Calculations on wurtzite MgS (space group P63mc) with DFT-r2SCAN yield an atomic volume of 22.7 A^3/atom. Experimentally, MgS (Fm-3m) has a volume of 17.61 Å³/atom (diffraction).